Calculated properties

Task: estimate the GW (G0W0 from PBE) result for ScGaN2 (P3m1) (+2% biaxial strain in the (11-20) plane).
Answer: calculated band gap 2.79 eV

Task: estimate the GW (G0W0 from PBE) result for AlLaPbO4 (I4mm).
Answer: calculated band gap 4.18 eV

Task: estimate the HSE06@PBE result for AlGaAu2S4 (I-4) (at 3 GPa).
Answer: calculated band gap 1.34 eV

Q: What does LDA give for In2PtLi (Fm-3m)?
A: The calculated band gap is 0.00 eV.

In experiments on unstrained ZnS0.5Te0.5 (alloy), the band gap is 2.36 eV.
Q: What does PBEsol give for Zn2STe (P3m1) (-2.25% uniaxial strain along [1-100], other dimensions held) (remark: doubtful: the gap is so narrow that the bands may be crossed or inverted)?
A: The calculated band gap is 0.11 eV.

Q: What does PBE give for Ti4LaCa2NaO12 (P-42m) (+1.6% biaxial strain in the (100) plane)?
A: The calculated band gap is 1.88 eV.

In the lab, BiCs3 (Fm-3m) shows a band gap of 0.55 eV (β).
Task: estimate the revPBE+D3(BJ) result for BiCs3 (Fm-3m).
Answer: calculated band gap 0.41 eV

Q: What does LDA give for Tl2ClBr (P4mm)?
A: The calculated band gap is 1.46 eV.

Q: What does HSEsol give for BiSbTe3 (P2/m)?
A: The calculated band gap is 0.42 eV.

Q: What does LDA (VWN) give for CdHg3Zn2O6 (P3m1) (at 12 GPa)?
A: The calculated band gap is 0.00 eV.

Task: estimate the AM05 result for Cu6NbTi (Pmm2).
Answer: calculated band gap 0.00 eV

Task: estimate the PBE result for zinc-blende SnGe (-0.5% biaxial strain in the (110) plane).
Answer: calculated band gap 0.00 eV

Task: estimate the PBEsol result for Al2NP (Cm) (on the lattice of Ga2NP).
Answer: calculated band gap 0.17 eV

Q: What does PBEsol give for KSb2 (C2/m)?
A: The calculated band gap is 0.00 eV.

Task: estimate the LDA+U result for 3R-InCuO2.
Answer: calculated band gap 0.86 eV

Task: estimate the r2SCAN result for Ge2SSe3 (C2) (+2.4% biaxial strain in the (001) plane, other dimensions held).
Answer: calculated band gap 2.19 eV

In experiments on unstrained Ba2ZrTiO6 (alloy, Pm-3m), the band gap is 3.3 eV (diffuse reflectance).
Task: estimate the HSE06 result for Ba2ZrTiO6 (Pmm2) (on the lattice of Pb2ZrTiO6).
Answer: calculated band gap 4.05 eV

Q: What does PBE give for SnHfS4 (P3m1) (+2% biaxial strain in the (0001) plane, other dimensions held)?
A: The calculated band gap is 1.03 eV.

In experiments on Si0.5Ge0.5 (alloy, amorphous), the optical gap is 1.43 eV (film, hydrogenated a-Si,Ge:H, about 50 at.% Ge, magnetron sputtered, Tauc plot).
Task: estimate the GFN1-xTB (tight binding) result for SiGe (Pnma) (+3% uniaxial strain along [010], other dimensions held).
Answer: calculated band gap 0.00 eV

Task: estimate the HSE06@PBE result for Sr2Cs2Cl3I3 (P-4m2).
Answer: calculated band gap 4.86 eV

Task: estimate the rev-vdW-DF2 result for ScGe2SbTe5 (P3m1) (+1% biaxial strain in the (0001) plane).
Answer: calculated band gap 0.37 eV

Q: What does LDA give for VSe (Fm-3m) (remark: not the ground state)?
A: The calculated band gap is 0.00 eV.

Q: What does GW (G0W0 from PBE) give for NiTiSi (F-43m)?
A: The calculated band gap is 1.10 eV.

Task: estimate the HSE06@PBE result for GeSi3O8 (P321) (P321 order with 12% unlike pairs).
Answer: calculated band gap 5.92 eV

Q: What does r²SCAN0 give for GeSiO4 (Cmmm)?
A: The calculated band gap is 5.98 eV.

Q: What does PBEsol+SOC give for a 2D slab of TiGePTe2 (+1% biaxial strain in its plane)?
A: The calculated band gap is 0.00 eV.

Task: estimate the PBEsol result for Cd3MgSe3Te (P3m1) (+1.5% uniaxial strain along [11-20]).
Answer: calculated band gap 0.56 eV

When unstrained GeBi4Te7 (layered, alternating Bi2Te3 quintuple and GeBi2Te4 septuple layers, PbBi4Te7 type, P-3m1) is measured, the band gap is 0.17 eV (single crystal, 23 K, ARPES).
Q: What does GLLB-SC give for GeBi4Te7 (P-3m1) (-2.25% uniaxial strain along [1-100], other dimensions held)?
A: The calculated band gap is 0.79 eV.

When Mg0.5Zn0.5O (alloy) is measured, the band gap is 4.5 eV (film, metastable solid solution).
Task: estimate the mBJ result for ZnMgO2 (P4/mmm).
Answer: calculated band gap 3.41 eV

In experiments on CuAl0.5Ga0.5O2 (alloy, R-3m), the band gap is 2.84 eV (optical absorption).
Task: estimate the HSEsol result for Cu2AlGaO4 (P-3m1).
Answer: calculated band gap 2.64 eV

When Si (Fd-3m) is measured, the band gap is 1.14 eV (diamond).
Q: What does GW (G0W0 from PBE) give for diamond cubic Si (Fd-3m)?
A: The calculated band gap is 1.13 eV.

Experimentally, NbN (Fm-3m) has a band gap of 0 eV (a metal, no gap).
Task: estimate the BLYP result for δ′-NbN (started as P63/mmc).
Answer: calculated band gap 0.00 eV